Calculated properties

SnB3 in R-3m, no. 166 by DFT-PBEsol => bulk modulus 134 GPa
VCr in Pm-3m, no. 221 by DFT-PBEsol => bulk modulus 238 GPa
HfTaB4 in Pmmm, no. 47 by DFT-PBEsol => density of states within about 0.4 eV of the Fermi level 0.227 states/eV per atom, shear modulus (Hill average) 241.2 GPa, Young's modulus (Hill average) 567.7 GPa, highest zone-centre vibration of the computed cell 842.8 cm⁻¹, energy of mixing from HfB2 and TaB2 in the P6/mmm structure -9.375 meV/atom, Poisson's ratio (Hill average) 0.177
LaSe in Fm-3m, no. 225, on the lattice of LaSb by DFT-PBEsol => elastic Debye temperature 199.3 K; vs experiment: unstrained LaSe (NaCl type, Fm-3m): Debye temperature 231 K (calorimetric, from specific heat at helium temperatures)
ZnCd3O4 in Pm-3m, no. 221 by PET-OMAD-S (machine-learned potential) (remark: doubtful: the cell and its end members may not have kept one structure) => energy of mixing from CdO and ZnO in the Fm-3m structure 69.99 meV/atom
K2PtBr4 in P4/mmm, no. 123 by PET-MAD-S 1.6 (machine-learned potential) => volume 33.6 Å³/atom
face-centered cubic Au by BLYP => elastic constant C44 8.25 GPa, Drude plasma energy (mean over directions) 8.493 eV, resistivity times mean free path, ρλ (mean over directions) 9.089 10⁻¹⁶ Ω m², Poisson's ratio (Hill average) 0.467, longitudinal speed of sound in a polycrystal 2.580 km/s, transverse speed of sound in a polycrystal 0.642 km/s; vs experiment: C44 42 GPa (fcc, 298 K), plasma energy 9.03 eV, Poisson's ratio 0.44 (annealed), longitudinal speed of sound 3.39 km/s, transverse speed of sound 1.2 km/s (approximate)
HfPt2Sn in Fm-3m, no. 225, on the lattice of HfNi2Sn by DFT-PBEsol => density of states within about 0.2 eV of the Fermi level 0.455 states/eV per atom, mean Fermi velocity 6.569 10⁵ m/s
MgZn2O3 in I-4m2, no. 119, +3% uniaxial strain along [001] by GLLB-SC => hole mass (harmonic mean over directions) 0.869 m_e
LiGaGe in P6_3mc, no. 186 by DFT-r2SCAN => volume 17.1 Å³/atom; vs experiment: volume 17.07 Å³/atom (diffraction)
cubic LiI, +2% uniaxial strain along [001] by DFT-PBE (remark: without LO-TO splitting) => highest zone-center phonon frequency 120 cm-1; vs experiment: LiI (Fm-3m): highest zone-centre phonon 144 cm⁻¹ (film, far-infrared transmission)
Ti2AlC MAX phase in P6_3/mmc, no. 194, -0.75% biaxial strain in the (0001) plane by DFT-PBEsol => density of states within about 0.2 eV of the Fermi level 0.350 states/eV per atom, energy relative to the unstrained cell 1.753 meV/atom, mean in-plane stress, positive in tension -2.733 GPa
cristobalite-like BPO4 by PBE0@PBE => calculated smallest direct gap 10.41 eV
α-Ga2O3 in R-3c by DFT-PBEsol (remark: without LO-TO splitting) => highest zone-center phonon frequency 669 cm-1; vs experiment: Ga2O3 (corundum, R-3c): highest zone-centre phonon 686.7 cm⁻¹ (film, Raman scattering)
VMoN2 in Imm2, no. 44 by PET-OMat-S (machine-learned potential) => volume 9.4 Å³/atom
hcp Y in P63/mmc, +1% biaxial strain in the (0001) plane by AM05 => volume 32.1 Å³/atom; vs experiment: unstrained Y (P63/mmc): volume 33.18 Å³/atom (diffraction)
B3N2As in I-4m2, no. 119 by DFT-PBEsol => transverse speed of sound in a polycrystal 6.921 km/s, elastic Debye temperature 1128 K
Y2C in R-3m, no. 166, +3% uniaxial strain along [0001] by PET-OMat-S (machine-learned potential) => volume 23.4 Å³/atom; vs experiment: unstrained Y2C (R-3m): volume 22.71 Å³/atom (diffraction)
YNiSb in F-43m, no. 216, -1.5% uniaxial strain along [001] by HSEsol => calculated band gap 0.38 eV
wurtzite ZnSe in P63mc by mBJ => calculated band gap 2.92 eV; vs experiment: band gap 2.8 eV (wurtzite)
antifluorite K2Se in Fm-3m, no. 225 by AM05 => calculated band gap 2.22 eV
CaMg2Sb2 in P-3m1, no. 164, at 1 GPa by HSE06@PBE => calculated smallest direct gap 2.005 eV
CaC2-type SrC2 by DFT-PBEsol => calculated smallest direct gap 2.263 eV
Pb2CdTe3 in P-3m1, no. 164 by DFT-PBEsol => bulk modulus 48 GPa